[AM05] AgAuTe4 (P2/c): G (polycrystalline average) = 21.7 GPa, tensile modulus (isotropic) = 53.4 GPa, effective isotropic Poisson ratio = 0.233, elastic tensor component C11 = 62.3 GPa, elastic tensor component C12 = 24.8 GPa, elastic tensor component C13 = 20.0 GPa
[RPBE] KBaB5O9 (P21/c): average volume per atom = 13.7 Å³ per atom; vs experiment: volume 12.29 Å³/atom (296 K, diffraction)
[GGA-PBE] Sr2Si5N8 (Pmn21, #31): a-axis length = 5.750 Å, unit-cell parameter b = 6.878 Å, lattice parameter c = 9.407 Å
[rev-vdW-DF2] rutile TiO2 (P42/mnm): formation energy = -3.21 eV per atom; vs experiment: formation enthalpy -943.9 kJ/mol (298 K, CODATA review of thermochemical data)
[PBEsol+U] Ba2YbTaO6 (Fm-3m, #225) (remark: of the electrons alone, at long wavelengths, on the crystal relaxed again in that): index of refraction (n) = 2.18
[r²SCAN] pyrochlore Y2Ti2O7: formation energy = -3.64 eV per atom; vs experiment: formation enthalpy -3870 kJ/mol (powder, 298.15 K, oxide melt solution calorimetry)
[optB86b-vdW] RbPb2Cl5 (P21/c): average volume per atom = 27.9 Å³ per atom
[r²SCAN] YbB6 (Pm-3m, #221): a-axis length = 4.111 Å; vs experiment: a = 4.147 Å (cubic, CsCl type)
[vdW-DF2] Tl2Hg3S4 (C2/c, #15) (remark: it relaxed far from the starting structure): average volume per atom = 31.8 Å³ per atom; vs experiment: volume 25.07 Å³/atom (293 K, diffraction)
[revPBE+D3] orthorhombic GdFeO3: clamped-ion dielectric permittivity ε(∞) = 11.1
[RPBE] La3CuGeSe7 (P63, #173): a-axis length = 10.923 Å, lattice parameter c = 6.309 Å; vs experiment: a = 10.62 Å (hexagonal)
[RPBE] Ca12Al14O33 (I-4, #82) (remark: the highest of several in any direction): LO phonon frequency at Γ = 873 cm⁻¹